Calculated properties

[DFT (r2SCAN)] MoCrSi2 (P2_1, no. 4): D(E) averaged from about 0.2 eV below to about 0.2 eV above E_F = 0.810 states/eV per atom
[DFT-PBE] K7CrSb4 (Pmn2_1, no. 31): cell parameter a = 10.94 Å, lattice parameter b = 9.741 Å, lattice parameter c = 8.814 Å
[r²SCAN+D3(BJ)] WMo3S6Se2 (Cm, no. 8), +1.5% (100) biaxial strain: maximum distance from W to its first-shell neighbors = 2.536 Å, lattice strain Δd/d_0 of the (100) planes = -0.575 %
[SevenNet-0 (machine-learned potential)] SrGa4 (I4/mmm, no. 139): cell volume per atom = 22 A^3/atom [observed: volume = 21.22 Å³/atom (120 K, diffraction)]
[PET-OMat-S (machine-learned potential)] Sc2Hf5ZrN2 (Amm2), -0.75% biaxial strain in the (100) plane: cell volume per atom = 18 A^3/atom
[DFT-PBE] FeIr2In7 (Fmm2, no. 42): cell parameter a = 9.638 Å, lattice parameter b = 13.40 Å, lattice parameter c = 13.37 Å
[DFT-PBEsol] Li2TaNbO6 (C2, no. 5) (remark: doubtful): directional harmonic mean hole mass ⟨1/m_h*⟩⁻¹ = 1.443 m0
[revPBE] VMn2Sn (Ama2) (remark: doubtful): electronic DOS g(E_F) = 0.732 states/eV per atom, near-E_F spin polarization = 0.12 %, largest local spin magnetic moment μ_spin = 2.124 μB
[DFT (r2SCAN)] ScAsO4 (I-4) (remark: doubtful): directional harmonic mean hole mass ⟨1/m_h*⟩⁻¹ = 3.418 m0
[DFT (r2SCAN)] Cs2TaNbO6 (Pmm2, no. 25), -2.4% (001) biaxial strain: maximum distance from Nb to its first-shell neighbors = 1.959 Å, lattice strain Δd/d_0 of the (001) planes = 3.291 %
[DFT-PBEsol] In3PAsSb (Cm, no. 8): computed E_gap = 0.0 eV
[PBE+D3(BJ)] NbW3S7Se (Pm, no. 6), uniaxially strained by +1.5% along [010], zero transverse strain: mean nearest-neighbour distance = 2.424 Å, shortest S–X distance (X in the first shell) = 2.402 Å, maximum distance from S to its first-shell neighbors = 2.456 Å
[MS2] Nb3WO8 (Immm, no. 71): D(E) averaged from about 0.4 eV below to about 0.4 eV above E_F = 0.441 states/eV per atom
[DFT (LDA)] L12 NbRh3: D(E) averaged from about 0.2 eV below to about 0.2 eV above E_F = 0.553 states/eV per atom, Fermi velocity averaged over the Fermi surface = 5.377 10⁵ m/s
[DFT (r2SCAN)] InGaAlP3 (Cm, no. 8): cell volume per atom = 22 A^3/atom
[PET-OMat-S (machine-learned potential)] ZrTi2Cr2N5 (R3m, no. 160): frequency of the lowest Γ-point optical mode (negative values denote imaginary frequencies) = 98.90 cm-1
[PET-OMat-S (machine-learned potential)] ScSn2VO6 (P4/mmm, no. 123): frequency of the lowest Γ-point optical mode (negative values denote imaginary frequencies) = -400.8 cm-1
[revTPSS] RbMgBi (P4/nmm, no. 129): CBM effective mass = 0.07 m0
[DFT (LDA)] stannite Cu2MnSnS4: D(E) averaged from about 0.2 eV below to about 0.2 eV above E_F = 0.294 states/eV per atom, near-E_F spin polarization = 20.62 %, largest local spin magnetic moment μ_spin = 3.724 μB [observed: ordered moment = 4.28 μB (single crystal, for Mn, 2 K, single-crystal neutron diffraction)]
[PET-OMAD-S (machine-learned potential)] SrCu2TiSe4 (Ama2, no. 40) (remark: without LO-TO splitting): highest optical phonon frequency at Γ = 338 cm-1
[DFT-PBE] Ti4CoNiCu2 (P4mm, no. 99), +1.2% (110) biaxial strain: lattice strain Δd/d_0 of the (110) planes = -0.968 %
[MACE-MPA-0 (machine-learned potential)] PtPdSi2 (Pmc2_1, no. 26), +1.5% [010] uniaxial strain: cell volume per atom = 15 A^3/atom
[DFT (r2SCAN)] Rb2MnC2O6 (Fdd2, no. 43): largest local spin magnetic moment μ_spin = 4.540 μB
[DFT-PBEsol] GaB4N3Sb2 (R3m, no. 160): D(E) averaged from about 0.2 eV below to about 0.2 eV above E_F = 0.210 states/eV per atom